Calculated properties

Task: estimate the HLE17 result for orthorhombic SnO2 [Ibam] (pressurized to 6 GPa).
Answer: computed smallest direct gap 1.490 eV
Experiment gives SnO2 (rutile, P42/mnm) at ambient pressure a band gap of 3.7 eV.

Task: estimate the PET-OMat-S (machine-learned potential) result for tetragonal BaRhCoAs2 [I-4m2].
Answer: shear modulus (Hill average) 26.24 GPa, Young's modulus (Hill average) 69.01 GPa, elastic constant C11 111.0 GPa, elastic constant C12 18.76 GPa, elastic constant C13 54.26 GPa and elastic constant C33 83.12 GPa

Task: estimate the DFT-PBEsol result for trigonal CaScNi2As2 [P-3m1].
Answer: lowest optical phonon at the zone centre (negative if imaginary) 34.87 cm⁻¹

Task: estimate the PET-OMat-S (machine-learned potential) result for Ti3IrRh2 [P4/mmm].
Answer: formation energy -0.78 eV per atom

Task: estimate the DFT-HSE06 result for rhombohedral Ti6CSb [R-3] (remark: without LO-TO splitting).
Answer: highest zone-center phonon frequency 689 cm⁻¹

Task: estimate the DFT-PBEsol result for trigonal MgLaCuP2 [P3m1].
Answer: mean electron effective mass 0.47 electron masses

Q: What does MACE-MPA-0 (machine-learned potential) give for HfW2ZrSi4 [Pm]?
A: The volume is 15.8 Å³ per atom.

Task: estimate the DFT-PBEsol result for MoSi2-type Ti2Pd [I4/mmm].
Answer: resistivity times mean free path, ρλ (in the basal plane) 10.24 10⁻¹⁶ Ω m² and resistivity times mean free path, ρλ (along c) 13.71 10⁻¹⁶ Ω m²

Task: estimate the DFT (LDA) result for Cd2HgZnSe3S [Pmm2] (-1.2% biaxial strain in the (001) plane) (remark: doubtful: the gap is so narrow that the bands may be crossed or inverted).
Answer: computed band gap 0.08 eV

Q: What does GFN1-xTB (tight binding) give for orthorhombic In2GaP3 [Cmc2_1]?
A: The bulk modulus is 71 GPa.

Q: What does DFT-r2SCAN give for rhombohedral CuInS2 [R3m]?
A: The energy relative to the I-42d structure is 72.82 meV/atom.

Task: estimate the MS2 result for trigonal Cu2TiF6 [P-31m].
Answer: computed smallest direct gap 0.919 eV

Task: estimate the BEEF-vdW result for cubic Ru2Ge [Fm-3m].
Answer: formation energy 0.26 eV per atom

Q: What does MACE-MPA-0 (machine-learned potential) give for Mn4CoPd [P4/mmm] (remark: without LO-TO splitting)?
A: The highest zone-center phonon frequency is 192 cm⁻¹.

Q: What does DFT-r2SCAN give for PdNi2Ge4 [R-3m]?
A: The lowest optical phonon at the zone centre (negative if imaginary) is 78.66 cm⁻¹.

Task: estimate the DFT-HSE06 result for trigonal CrS2 [P-3m1].
Answer: net magnetic moment 0.74 μB per atom

Q: What does DFT-r2SCAN give for hexagonal close-packed Ru (-1.5% [0001] uniaxial strain) (remark: without LO-TO splitting)?
A: The highest zone-center phonon frequency is 279 cm⁻¹.

Task: estimate the DFT-PBEsol result for tetragonal Ti2ZnIn [P4/mmm].
Answer: bulk modulus 115 GPa

Q: What does DFT-HSE06 give for trigonal AlAsO4 [P3_121] (+0.75% equibiaxial strain in (0001))?
A: The computed smallest direct gap is 6.344 eV.

Q: What does r2SCAN+D3(BJ) give for Sn4TiS4Se6 [P3m1] (+2.25% biaxial strain in the (0001) plane)?
A: The lattice constant a is 3.797 Å, the lattice constant c is 29.84 Å, the density is 5.012 g/cm³, the mean distance to the nearest neighbour is 2.633 Å, the shortest distance from Sn to its first shell of neighbours is 2.612 Å and the longest distance from Sn to its first shell of neighbours is 2.704 Å.

Task: estimate the rVV10 result for monoclinic SbS2 [P2_1] (fixed AsS2 cell).
Answer: highest zone-centre vibration of the computed cell 463.0 cm⁻¹

Task: estimate the DFT-PBEsol result for tetragonal VCu [P4/mmm].
Answer: mean Fermi velocity 3.944 10⁵ m/s

Task: estimate the PBEsol+U result for wurtzite ZnO [P6_3mc].
Answer: volume 10.7 Å³ per atom
In experiments on it, the volume is 11.90 Å³/atom (293 K, diffraction).

Task: estimate the DFT (LDA) result for GaAlBP3 [P3m1] (remark: without LO-TO splitting).
Answer: highest zone-center phonon frequency 713 cm⁻¹

Task: estimate the DFT-r2SCAN result for cubic antiperovskite La3AlN.
Answer: density of states within about 0.2 eV of the Fermi level 0.468 states/eV per atom

Task: estimate the GAM result for orthorhombic GaO [Immm].
Answer: formation energy -1.43 eV per atom

Q: What does DFT-r2SCAN give for CdZnPb2Bi4 [I-4]?
A: The volume is 37.9 Å³ per atom.

Task: estimate the MS-B86bl result for rhombohedral NaAg2AlF6 [R-3].
Answer: mean electron effective mass 0.53 electron masses

Task: estimate the HISS result for orthorhombic Hg2TiSe2S2 [Fmm2].
Answer: computed smallest direct gap 2.273 eV and hole mass (harmonic mean over directions) 0.659 m_e

Task: estimate the DFT-r2SCAN result for monoclinic Lu2AlInO6 [P2_1/c] (remark: without LO-TO splitting).
Answer: highest zone-center phonon frequency 671 cm⁻¹

Task: estimate the B3PW91 result for CS2 [R-3c] (at 8 GPa).
Answer: computed band gap 2.84 eV

Task: estimate the GFN1-xTB (tight binding) result for rhombohedral ordered In0.75Al0.25P [R3m] (under +1.5% shear between [11-20] and [0001]).
Answer: energy relative to the unstrained cell 0.422 meV/atom and shear stress 0.360 GPa